shandite Sn$_{2}$Co$_{3}$S$_{2}$, spins ferromagnetic by DFT (PBE) -> volume 15.8 Å³/atom; vs observed: Sn2Co3S2 (R-3m): volume 15.54 Å³/atom (diffraction)
GaInPAs (R3m), +3.6% biaxial strain in the (0001) plane by r2SCAN meta-GGA -> lattice constant a 4.236 Å, lattice constant c 39.55 Å, density 4.707 g/cm³, mean distance to the nearest neighbour 2.502 Å, shortest distance from Ga to its first shell of neighbours 2.449 Å, longest distance from Ga to its first shell of neighbours 2.555 Å
TaTi (Cmmm), +3% biaxial strain in the (001) plane by DFT (PBEsol) -> density of states within about 0.2 eV of the Fermi level 1.718 states/eV per atom, mean Fermi velocity 3.629 10⁵ m/s, energy relative to the unstrained cell 16.42 meV/atom, mean in-plane stress, positive in tension 5.085 GPa
ordered HgS$_{0.5}$Se$_{0.5}$ (P3m1), -3% biaxial strain in the (0001) plane, other dimensions held by DFT (PBE) (remark: without LO-TO splitting) -> highest zone-center phonon frequency 250 cm-1
Nb2W2SSe7 (P3m1) by PBE+D3(BJ) -> density of states within about 0.4 eV of the Fermi level 0.386 states/eV per atom, shear modulus (Hill average) 33.09 GPa, Young's modulus (Hill average) 82.71 GPa, elastic constant C11 173.4 GPa, elastic constant C12 46.86 GPa, elastic constant C13 10.79 GPa
PtCo$_{3}$Fe$_{4}$ (Cmmm), -1% uniaxial strain along [010] by DFT (PBE) -> density of states within about 0.2 eV of the Fermi level 0.986 states/eV per atom, spin polarisation near the Fermi level -69.63 %, largest spin moment on one atom 2.816 μB, energy relative to the unstrained cell 0.193 meV/atom, uniaxial stress, positive in tension -0.719 GPa
ordered Si$_{0.5}$Sn$_{0.5}$ (F$\bar{4}$3m) by PET-OMat-S (machine-learned potential) -> energy relative to the I-4m2 structure -234.9 meV/atom
WVCN (P3m1) by SevenNet-l3i5 (machine-learned potential) -> formation energy -0.49 eV/atom
ordered Mg$_{0.5}$Zn$_{0.5}$Cl$_{2}$, isolated sheet by DFT (PBE) -> formation energy -1.50 eV/atom
BiSb (bismuth antimonide) (R3m), +1.5% biaxial strain in the (11-20) plane by DFT (PBE) -> energy relative to the unstrained cell 2.772 meV/atom, mean in-plane stress, positive in tension 0.846 GPa
AlInAsN (Pmm2) by PBE+D3 -> volume 18.6 Å³/atom
ordered Sb$_{2}$Te$_{1.5}$Se$_{1.5}$ (Cm), -2.25% biaxial strain in the (001) plane, other dimensions held by DFT-LDA -> mean in-plane stress, positive in tension -2.772 GPa
Sn$_{2}$FeNaO$_{6}$ (C2/c), +1.6% biaxial strain in the (001) plane by r2SCAN meta-GGA (remark: not the ground state; doubtful) -> mean electron effective mass 2.22 m_e
VCu$_{2}$KSe$_{4}$ (Ama2), -3% biaxial strain in the (100) plane by DFT (PBE) -> hole mass (harmonic mean over directions) 0.931 m_e, energy relative to the unstrained cell 8.181 meV/atom, mean in-plane stress, positive in tension -1.718 GPa
AlTa (Cmmm) by WC -> volume 16.4 Å³/atom
AlTaO4 (Cmmm) by DFT (PBE) (remark: doubtful: it includes the strain energy of another functional's geometry) -> energy relative to the C2/m structure 61.58 meV/atom
WPF (P-6m2), at 3 GPa by DFT-LDA -> density of states within about 0.2 eV of the Fermi level 0.857 states/eV per atom
AlScLu$_{2}$O$_{6}$ (I4/m), at 16 GPa by r2SCAN meta-GGA (remark: doubtful) -> hole mass (harmonic mean over directions) 1.302 m_e
ordered Sc$_{0.5}$In$_{0.5}$N (R$\bar{3}$m), at 8 GPa by DFT (PBEsol) -> volume 11.4 Å³/atom
ordered Cd$_{0.5}$Hg$_{0.5}$S (P$\bar{4}$m2), -1% uniaxial strain along [110] by MACE-MPA-0 (machine-learned potential) (remark: without LO-TO splitting) -> highest zone-center phonon frequency 257 cm-1
hcp yttrium (P6$_{3}$/mmc), +2.4% biaxial strain in the (0001) plane, other dimensions held by MEAM (force field) (remark: without LO-TO splitting) -> highest zone-center phonon frequency 130 cm-1
InCuKS$_{3}$ (Imm2) by LDA (VWN) -> density of states within about 0.2 eV of the Fermi level 0.437 states/eV per atom
HgSe$_{2}$ (Pa$\bar{3}$) by DFT (PBE) -> volume 27.0 Å³/atom
Mn2AlB2 MAB phase (Cmmm) by LDA (VWN) -> net magnetic moment 0.07 μB/atom
SrZrO3 (Pm-3m), at 5 GPa by DFT (PBEsol) -> shear modulus (Hill average) 101.8 GPa, Young's modulus (Hill average) 258.1 GPa, elastic constant C11 386.1 GPa, elastic constant C12 85.34 GPa, elastic constant C44 77.97 GPa; vs observed: SrZrO3 (perovskite, Pnma) at ambient pressure: Young's modulus 170 GPa
Sn$_{8}$Pd$_{3}$Au$_{5}$ (P$\bar{3}$m1), +0.75% biaxial strain in the (0001) plane by r2SCAN meta-GGA -> volume 21.9 Å³/atom
NbTaK$_{2}$O$_{6}$ (P4mm), -2% biaxial strain in the (001) plane by revPBE -> calculated band gap 1.69 eV; vs observed: unstrained KTa0.5Nb0.5O3 (alloy): band gap 3.6 eV
SnPBr (P3m1), on the lattice of SnAsBr by DFT-LDA (remark: without LO-TO splitting) -> highest zone-center phonon frequency 296 cm-1
MoW$_{2}$O$_{9}$ (P$\bar{3}$m1), +3.6% biaxial strain in the (0001) plane by MACE-MPA-0 (machine-learned potential) -> volume 14.8 Å³/atom
Ti$_{2}$WTa$_{4}$C$_{7}$ (Cm), -2.4% biaxial strain in the (001) plane, other dimensions held by LAK (remark: doubtful: the average over energy may be far from the value at the Fermi level itself, and can even change the other way) -> density of states within about 0.4 eV of the Fermi level 0.280 states/eV per atom
Ga$_{3}$PAs$_{2}$ (Pmm2), +2% biaxial strain in the (100) plane by PET-OMat-S (machine-learned potential) -> energy relative to the unstrained cell 7.883 meV/atom, mean in-plane stress, positive in tension 2.704 GPa
MoW$_{3}$GeSi$_{7}$ (Pmm2) by r2SCAN meta-GGA -> lattice constant a 3.225 Å, lattice constant b 6.455 Å, lattice constant c 7.852 Å, density 9.312 g/cm³, mean distance to the nearest neighbour 2.587 Å, shortest distance from W to its first shell of neighbours 2.592 Å